Computed values

[DFT-PBEsol] BaIrPdO6 (P312, no. 149), -2.4% biaxial strain in the (0001) plane, other dimensions held: spin polarization ratio near the Fermi energy = 3.67 %, largest local magnetic moment (spin contribution) = 1.006 μB, energy difference ΔE with respect to the unstrained lattice = 14.92 meV atom⁻¹, average in-plane stress (σxx + σyy)/2 (tensile > 0) = -7.073 GPa
[LAK] Ti3Cu (Fm-3m, no. 225): spin polarization ratio near the Fermi energy = -4.13 %, largest local magnetic moment (spin contribution) = 1.515 μB
[DFT-PBEsol] antiperovskite Mn3ZnN (Pm-3m, no. 221): spin polarization ratio near the Fermi energy = -12.15 %, frequency of the highest optical mode at Γ in the computed cell = 655.0 cm⁻¹
[DFT-r2SCAN] Fe3Mo3Ge2 (R32, no. 155): spin polarization ratio near the Fermi energy = 5.89 %, frequency of the highest optical mode at Γ in the computed cell = 304.4 cm⁻¹, largest local magnetic moment (spin contribution) = 2.578 μB
[DFT-r2SCAN] Nb3Ru6MnFe2 (Immm, no. 71): spin polarization ratio near the Fermi energy = 30.55 %, frequency of the highest optical mode at Γ in the computed cell = 258.3 cm⁻¹, largest local magnetic moment (spin contribution) = 3.950 μB, enthalpy of mixing ΔH_mix from the Fm-3m end members NbRu2Fe and NbRu2Mn = -1.997 meV atom⁻¹
[TM] SrGdO4 (Cm, no. 8), on the lattice of SrLaO4: spin polarization ratio near the Fermi energy = 93.31 %, largest local magnetic moment (spin contribution) = 6.736 μB
[DFT-PBEsol] Fe3PtMn2 (Cmmm), on the lattice of Fe3PtPd2: spin polarization ratio near the Fermi energy = -6.07 %, largest local magnetic moment (spin contribution) = 3.054 μB
[optB88-vdW] Tl2VF6 (Fm-3m, no. 225), +1.6% uniaxial strain along [111], other dimensions held: spin polarization ratio near the Fermi energy = 100 %, largest local magnetic moment (spin contribution) = 0.953 μB
[SOGGA11] CaFeF6 (R-3, no. 148): spin polarization ratio near the Fermi energy = -100 %, largest local magnetic moment (spin contribution) = 1.699 μB
[DFT-PBEsol] Sr6AlFeO2 (Fm-3m, no. 225): spin polarization ratio near the Fermi energy = -44.75 %, Hill-averaged shear modulus GH = 24.85 GPa, polycrystalline Young's modulus (Hill) = 61.93 GPa, frequency of the highest optical mode at Γ in the computed cell = 300.5 cm⁻¹, Poisson's ratio from the Hill-averaged bulk and shear moduli = 0.246, polycrystalline longitudinal sound velocity = 4.263 km s⁻¹
[DFT-HSE06] VFeSb (P63/mmc, no. 194), -1.5% uniaxial strain along [1-100] (remark: doubtful): spin polarization ratio near the Fermi energy = -38.64 %, largest local magnetic moment (spin contribution) = 2.405 μB
[DFT-r2SCAN] K2Ti2F4BrCl3 (I4mm, no. 107): spin polarization ratio near the Fermi energy = 99.56 %, largest local magnetic moment (spin contribution) = 0.791 μB, enthalpy of mixing ΔH_mix from the P4/mmm end members KTiF2Cl2 and KTiF2Br2 = 1.927 meV atom⁻¹
[TM] K2HfRuO6 (Fm-3m, no. 225): spin polarization ratio near the Fermi energy = 45.42 %, largest local magnetic moment (spin contribution) = 0.783 μB
[DFT-PBEsol] Sc4TiNbIn6 (I4/mmm, no. 139): spin polarization ratio near the Fermi energy = 17.92 %, largest local magnetic moment (spin contribution) = 0.396 μB
[r2SCAN+rVV10] rhombohedral lanthanum ferrite, -3% uniaxial strain along [0001]: spin polarization ratio near the Fermi energy = -20.69 %, largest local magnetic moment (spin contribution) = 3.875 μB, energy difference ΔE with respect to the unstrained lattice = 8.011 meV atom⁻¹, uniaxial tensile stress (negative in compression) = -6.851 GPa [measured: unstrained LaFeO3 (orthorhombic perovskite, Pnma): ordered moment = 4.6 μB (for Fe)]
[DFT-PBEsol] Au2CrO2 (P-3m1): spin polarization ratio near the Fermi energy = 85.71 %, largest local magnetic moment (spin contribution) = 2.277 μB